Computed values

* tetragonal La₂ScAlSe₆ (space group P4/mmm): SevenNet-l3i5+D3(BJ) (machine-learned potential) ΔHf -1.39 eV/atom
* tetragonal HfWO₅ (space group I4mm): HSE03 computed direct band gap 2.677 eV
* trigonal ordered Hg₀.₅Zn₀.₅S₀.₈₇₅Se₀.₁₂₅ (space group P3m1), -3% [0001] uniaxial strain: PBE lowest q = 0 optical phonon frequency ν_opt (minus sign if imaginary) 16.62 cm-1
* orthorhombic RbTiSSe (space group Pmm2): LDA ρ 3.414 g/cm^3, mean distance to the closest neighbouring atom 2.538 Å, lattice constant a 3.912 Å, b lattice parameter 4.077 Å, length of lattice vector c 7.450 Å, average of the 4 shortest interatomic distances from the Rb site 3.162 Å
* BaSrHf2O6 (space group Cmmm): HSE06 computed direct band gap 5.345 eV
* orthorhombic WAg (space group Cmmm), P = 5 GPa: rVV10 volume per atom 16.7 Å3/atom
* monoclinic ordered GeS₀.₂₅Se₀.₇₅ (space group Pm), P = 6 GPa: GW (G₀W₀@PBE) computed direct band gap 0.911 eV
* trigonal NiAgIn (space group P3m1): LDA volume per atom 15.1 Å3/atom
* MgZnO2 (space group Cm), at 12 GPa: PBE+D3(BJ) computed band-gap energy 2.19 eV; vs experiment: Mg0.5Zn0.5O (alloy): band gap = 4.5 eV (film)
* tetragonal CdGeS₂ (space group I4/mcm): PBEsol ΔHf -0.09 eV/atom
* AlBNAs (space group Pmm2): PBEsol lowest q = 0 optical phonon frequency ν_opt (minus sign if imaginary) 186.1 cm-1
* hexagonal Na₆CS (space group P-6m2): WC electronic density of states near the Fermi level (within about 0.2 eV) 0.235 states/eV per atom
* Mg3HgSTe3 (space group Pmm2), +1% uniaxial strain along [100], other dimensions held: PBE directionally averaged hole effective mass (harmonic mean) 0.336 m0
* monoclinic Ti₃Mo₄ (space group C2/m): r²SCAN average of the 14 shortest interatomic distances from the Ti site 2.933 Å
* tetragonal Al₂CoNi (space group P4/mmm): PBE ΔHf -0.61 eV/atom
* trigonal CaMg₂As₂ (space group P-3m1), under biaxial strain of -0.8% in the (0001) plane: PET-OMat-S+D3(BJ) (machine-learned potential) E_strain 1.158 meV/atom, average in-plane stress (tensile positive) -1.041 GPa
* tetragonal SrTiN₂ (space group P4/nmm), P = 20 GPa: LDA computed band-gap energy 0.44 eV; vs experiment: SrTiN2 (P4/nmm) at ambient pressure: band gap = 1.63 eV (polycrystal, optical absorption edge)
* monoclinic AlAg (space group C2/m), under biaxial strain of +1% in the (100) plane: PBE computed band-gap energy 0.00 eV
* orthorhombic Au₂AgSn (space group Amm2), +1.5% [001] uniaxial strain: PBEsol volume per atom 18.4 Å3/atom
* monoclinic ordered Si₀.₅Ge₀.₅ (space group Pm), +0.8% [010] uniaxial strain: PBE E_strain 0.551 meV/atom, σ (uniaxial, tension positive) 1.085 GPa
* trigonal Al₂Cu (space group P-3m1): revPBE electronic density of states near the Fermi level (within about 0.2 eV) 0.250 states/eV per atom, mean magnitude of the group velocity on the Fermi surface 10.37 10⁵ m/s
* cubic CsPbBr₃ (cesium lead bromide) (space group Pm-3m), at the lattice parameters of CsPbI₃: MACE-MPA-0 (machine-learned potential) G_Hill 4.78 GPa, E_VRH 11.49 GPa, single-crystal elastic constant C11 12.92 GPa, single-crystal elastic constant C12 3.16 GPa, single-crystal elastic constant C44 4.71 GPa, ν_VRH 0.201; vs experiment: unstrained CsPbBr3 (Pnma): Young's modulus = 15.8 GPa
* monoclinic Pt₃NiGe₂Si₂ (space group Pm), under biaxial strain of +3% in the (001) plane: PBEsol electronic density of states near the Fermi level (within about 0.2 eV) 0.260 states/eV per atom, E_strain 19.14 meV/atom, average in-plane stress (tensile positive) 6.730 GPa
* trigonal ordered CuSn₀.₅Si₀.₅O₂ (space group P-3m1): PBE ρ 5.329 g/cm^3, mean distance to the closest neighbouring atom 1.946 Å, lattice constant a 3.189 Å, length of lattice vector c 11.96 Å, average of the 6 shortest interatomic distances from the Sn site 2.262 Å
* rhombohedral SrGeS₃ (space group R3m), at the lattice parameters of SrSnS₃: PBEsol mean distance to the closest neighbouring atom 2.736 Å, average of the 6 shortest interatomic distances from the Ge site 2.682 Å
* orthorhombic Mn₂SnS₄ (space group Cmmm), under biaxial strain of -2.4% in the (001) plane: WC (remark: doubtful) electronic density of states near the Fermi level (within about 0.2 eV) 0.117 states/eV per atom
* orthorhombic RuW₂NbO₈ (space group Cmmm), +4.5% [001] uniaxial strain: PBEsol lattice constant a 6.757 Å, b lattice parameter 6.817 Å, length of lattice vector c 5.832 Å, ρ 8.526 g/cm^3, mean distance to the closest neighbouring atom 1.973 Å, shortest O–neighbor distance in the first coordination shell 1.938 Å
* monoclinic GeSi₂N₄ (space group Pm): PBEsol ΔHf -0.89 eV/atom
* Sc2O3 (space group R-3c): SevenNet-l3i5 (machine-learned potential) volume per atom 12.0 Å3/atom; vs experiment: Sc2O3 (Ia-3): volume = 11.89 Å³/atom (296 K, diffraction)
* tetragonal ordered Hf₀.₅Zr₀.₅O₂ (space group I4₁/a), under biaxial strain of +3% in the (001) plane: PET-OMat-S (machine-learned potential) E_strain 33.20 meV/atom, average in-plane stress (tensile positive) 14.74 GPa
* cubic LiInAuSn (space group F-43m): r2SCAN+D3(BJ) ΔHf -0.20 eV/atom
* trigonal ordered WS₁.₅Se₀.₅ (space group P-3m1): vdW-DF-C09 computed band-gap energy 0.70 eV